DFT results

Within HSE06, GeO (Imm2, no. 44) is found to have a calculated electronic band gap of 3.19 eV.
PdAuCuZn (Pmmm, no. 47) was studied in r2SCAN, where its bulk resistivity at room temperature equals 5.0 μΩ cm.
Within PBEsol, ordered Cd$_{0.25}$Zn$_{0.75}$Te (R3m, no. 160) (+4.5% strain applied along the [11$\bar{2}$0] axis) (remark: doubtful) is found to have a low-frequency dielectric constant of 12.2.
ordered Cd$_{0.125}$Hg$_{0.375}$Zn$_{0.5}$Te (P3m1, no. 156) was studied in PET-OMat-S+D3(BJ) (machine-learned potential), where its G$_{VRH}$ equals 15.61 GPa, its modulus of elasticity (Hill average) equals 41.80 GPa, its elastic tensor component C$_{11}$ equals 63.43 GPa, its elastic tensor component C$_{12}$ equals 35.02 GPa, its elastic tensor component C$_{13}$ equals 28.72 GPa and its elastic tensor component C$_{33}$ equals 77.98 GPa.
Within MACE-MPA-0+D3(BJ) (machine-learned potential), In3Ga4P6As (R3m) (+3% biaxial strain in the (0001) plane) is found to have a total energy per atom referenced to zero strain of 18.05 meV/atom and an average in-plane stress (tensile positive) of 4.017 GPa.
Within MACE-MPA-0 (machine-learned potential), SrCuAgPbSSe$_3$ (P1, no. 1) is found to have a lowest optical phonon frequency at Γ (imaginary shown as negative) of 41.14 cm⁻¹.
ordered ZrSe$_{0.5}$S$_{0.5}$ (Imma, no. 74) was studied in rVV10, where its calculated electronic band gap equals 0.00 eV.
MgTaVO2F8 (Cm) was studied in GW (G0W0 from r2SCAN), where its calculated electronic band gap equals 6.46 eV.
Within HSE06, In2Al2PSb3 (R3m) (-3% biaxial strain in the (0001) plane) is found to have a V/N of 28.4 Å3/atom.
ordered Hf$_{0.25}$Zr$_{0.25}$Ti$_{0.5}$Si (Pm, no. 6) was studied in PBEsol, where its lowest optical phonon frequency at Γ (imaginary shown as negative) equals 136.1 cm⁻¹, its e-ph coupling constant equals 0.131 and its electron mean free path at room temperature equals 15.30 nm.
Within r2SCAN, ordered In$_{0.25}$Al$_{0.75}$As$_{0.25}$Sb$_{0.75}$ (Amm2, no. 38) (remark: without LO-TO splitting) is found to have a highest optical phonon frequency at Γ of 343 cm⁻¹.
Co2NiCu3Zn3Al3 (Cmm2) was studied in SevenNet-0 (machine-learned potential), where its bulk modulus B$_0$ equals 129 GPa.
LiAgAl$_2$S$_4$ (I$\bar{4}$, no. 82) was studied in mBJ, where its effective mass of electrons equals 0.34 mₑ.
Within HISS, ordered HfS$_{0.6}$SeTe$_{0.4}$ (P3m1, no. 156) (+3% biaxial strain parallel to (0001)) is found to have a calculated electronic band gap of 0.61 eV.
MgPbS$_2$ (C2/m, no. 12) was studied in PBEsol, where its V/N equals 21.6 Å3/atom.
Ni$_2$AgZn (P4/mmm, no. 123) was studied in HSE03, where its bulk modulus B$_0$ equals 138 GPa.
Sc2ZrTiIn2 (P-3m1) was studied in PBEsol, where its V/N equals 21.0 Å3/atom.
α-quartz SiO$_2$ (P3$_2$21, no. 154) was studied in r2SCAN+D3(BJ)-ATM, where its average electronic part of the relative permittivity equals 2.405, its zero-frequency electronic refractive index (directional average) equals 1.551 and its birefringence Δn (n$_e$ − n$_o$) equals 0.009. As measured, it has an electronic permittivity of 2.4 (α-quartz), a refractive index of 1.553 (quartz, at 589.3 nm, 293 K) and a size of the birefringence of 0.009 (quartz (amethyst), single crystal).
Within PET-OMAD-S (machine-learned potential), ordered Ge$_{0.25}$Si$_{0.75}$ (R3m, no. 160) is found to have a V/N of 20.6 Å3/atom.
Within LDA, MnCo$_2$Pb$_3$ (Cmmm, no. 65) (with the lattice vectors of MnCo$_2$Sn$_3$) is found to have a net magnetization of 0.56 μB/atom.
ordered GaAs$_{0.8}$Sb$_{0.2}$ (Imm2, no. 44) was studied in r2SCAN, where its mass density equals 5.353 g/cm^3, its average nearest-neighbor distance equals 2.471 Å, its a equals 4.078 Å, its b lattice parameter equals 20.37 Å, its lattice parameter c equals 5.751 Å and its ⟨d⟩ from the Ga site to its 4 NNs equals 2.496 Å.
Within HSE06, ordered Mg$_{0.5}$Cd$_{0.5}$Se$_{0.5}$S$_{0.5}$ (I4$_1$md, no. 109) is found to have a calculated electronic band gap of 1.43 eV.
Within PBEsol, MgV$_2$O$_6$ (C2/m, no. 12) is found to have a V/N of 13.2 Å3/atom. As measured, it has a volume of 11.28 Å³/atom (diffraction).
MgZnCdSSe$_2$ (Cc, no. 9) was studied in r2SCAN, where its V/N equals 24.6 Å3/atom.
Within r2SCAN, La3In2Ga (P-3m1) is found to have a ΔH$_f$ of -0.62 eV per atom.
Y2RuCo3 (R-3m) was studied in PBEsol, where its V/N equals 15.2 Å3/atom.
Rb2NaAgTiTe4 (C222) was studied in HSE06, where its calculated minimum direct band gap equals 1.717 eV.
In6PSb3As2 (C2) was studied in r2SCAN, where its ΔH$_f$ equals -0.29 eV per atom.
LuSbO4 (I41/a) was studied in PBEsol+U, where its calculated minimum direct band gap equals 2.384 eV.
Within r2SCAN, Br₂CdCl₄RbSb (C2) is found to have a mass density of 3.322 g/cm^3, an average nearest-neighbor distance of 2.741 Å, an a of 7.126 Å, a b lattice parameter of 11.89 Å, a lattice parameter c of 7.342 Å and a lattice parameter β (conventional cell) of 93.36 deg.
AuTi2As3 (P-4m2) was studied in PET-OMat-S (machine-learned potential) (remark: without LO-TO splitting), where its highest optical phonon frequency at Γ equals 225 cm⁻¹.
Within optB88-vdW, ordered Cs$_{0.2}$Rb$_{0.8}$I$_{0.2}$Cl$_{0.8}$ (Imm2, no. 44) (remark: doubtful: it includes the strain energy of another functional's geometry) is found to have a ΔH$_{mix}$ relative to CsRb$_4$I$_5$ (Immm) and CsRb$_4$Cl$_5$ (Immm) of 16.25 meV/atom.